When HfTe5 (No. 63) is calculated with r²SCAN+rVV10, the shear modulus μ is 13 GPa and the modulus of elasticity is 33 GPa.

When Ba2ZrSnO6 (No. 123) is calculated with hybrid DFT (HSE06), the formation enthalpy is -2.8 eV atom⁻¹.

When SrBeSi (No. 194) is calculated with r²SCAN+rVV10, the ρ_calc is 3.22 g/cc, the decomposition energy (negative if stable) is 44 meV/atom, the cohesive energy is 3.89 eV atom⁻¹ and the electronic density of states at the Fermi level N(EF) is 0.22 per eV per atom.

We ran r²SCAN+rVV10 on Si3PH (No. 156) and found that its theoretical bandgap is 1.1 eV.

We ran an estimate of Ce³⁺'s light (PBEsol ΔSCF and a learned potential's force constants) on La2Hf2O7 pyrochlore and found that its predicted Stokes shift ΔS of the Ce³⁺ activator is 0.14 eV and its estimated FWHM of each of the two Ce³⁺ emission bands at 300 K is 153 meV.

We ran r²SCAN+U on Ti21W2O48 (P2/m) and found that its magnetic moment is 0.0 μB per atom.

When GaTeI (Pnma) is calculated with r²SCAN+rVV10, the ρ_calc is 5.15 g/cc and the cohesive energy is 2.82 eV atom⁻¹. Measurements on GaTeI (phase not stated) find a density of 4.75 g/cm³.

We ran DFT (r2SCAN) on a H interstitial defect in Mg5Sn2 (No. 72) and found that its interstitial hydrogen binding energy is -0.02 eV, its ΔV on adding one H atom is 2.4 Å3 and its H-induced change in net cell magnetic moment (one atom added) is 0.00 Bohr magnetons.

When Ca3Al22N24 (No. 164) is calculated with DFT (r2SCAN), the volume is 11 Å3/atom.

We ran PBE0 on Sr16YHf7O32 (No. 6) (remark: the magnetic order is undecided) and found that its largest local moment is 0.59 Bohr magnetons and its saturation magnetization is 0.01 T.

When Cu3VSe4 (P-43m) is calculated with r²SCANh, the theoretical smallest direct gap is 1.97 eV, the bandgap calculated with spin–orbit coupling (SOC) is 1.60 eV, the ρ_calc is 5.29 g/cc and the decomposition energy (negative if stable) is -99 meV/atom.

When delta-Gd2Si2O7 (No. 62) is calculated with r²SCAN+rVV10, the incompressibility is 119 GPa.